Calculated properties

We ran DFT (PBEsol) on ordered Sc0.5Al0.5N (R3m) (+1% (0001) biaxial strain) (remark: without LO-TO splitting) and found that its top optical phonon is 679 cm⁻¹.
When cubic hafnium(IV) nitride (+3% [110] uniaxial strain, lateral dimensions fixed) is calculated with PET-MAD-S 1.6 (machine-learned potential) (remark: without LO-TO splitting), the top optical phonon is 671 cm⁻¹.
When RbLiTeI6 (P312) is calculated with PET-MAD-S 1.6 (machine-learned potential) (remark: without LO-TO splitting), the top optical phonon is 218 cm⁻¹.
When LiTlCl2 (Cmcm) (-3% (010) biaxial strain) is calculated with DFT (PBEsol) (remark: without LO-TO splitting), the top optical phonon is 391 cm⁻¹.
We ran HSE12s on MgSc2O (R-3m) (remark: without LO-TO splitting) and found that its top optical phonon is 420 cm⁻¹.
We ran r2SCAN meta-GGA on Ba2ScAgO4 (P4/mmm) (remark: without LO-TO splitting) and found that its top optical phonon is 609 cm⁻¹.
We ran PET-MAD-S 1.6 (machine-learned potential) on Ca3Mg2Al (P4/mmm) (remark: without LO-TO splitting) and found that its top optical phonon is 214 cm⁻¹.
When Nb2IrCu (P4/mmm) is calculated with DFT (PBEsol) (remark: without LO-TO splitting), the top optical phonon is 220 cm⁻¹.
When K3ZnF6 (P-1) (+3% (001) biaxial strain) is calculated with DFT (PBEsol) (remark: without LO-TO splitting), the top optical phonon is 437 cm⁻¹.
We ran PBEsol+D3 on BaSe2S (P-421m) (under uniaxial strain of -3% in the [100] direction) (remark: without LO-TO splitting) and found that its top optical phonon is 361 cm⁻¹.
We ran r2SCAN meta-GGA on CaIrPtSi2 (I-4m2) (remark: without LO-TO splitting) and found that its top optical phonon is 465 cm⁻¹.
We ran r2SCAN meta-GGA on SiGe7 (P-4m2) (at 2 GPa) (remark: without LO-TO splitting) and found that its top optical phonon is 409 cm⁻¹.
We ran DFT (PBEsol) on LiNbO3-type ZnSnO3 (R3c) (+1.5% uniaxial strain along [1-100]) (remark: without LO-TO splitting) and found that its top optical phonon is 663 cm⁻¹.
When scheelite strontium tungstate is calculated with r2SCAN meta-GGA (remark: without LO-TO splitting), the top optical phonon is 933 cm⁻¹. Measurements on it find a highest zone-centre phonon of 921 cm⁻¹ (room-temperature Raman scattering).
When TaMoCo4 (F-43m) is calculated with SevenNet-l3i5 (machine-learned potential) (remark: without LO-TO splitting), the top optical phonon is 359 cm⁻¹.
We ran r2SCAN+D3(BJ) on Zr3S2Se4 (R3) (remark: without LO-TO splitting) and found that its top optical phonon is 306 cm⁻¹.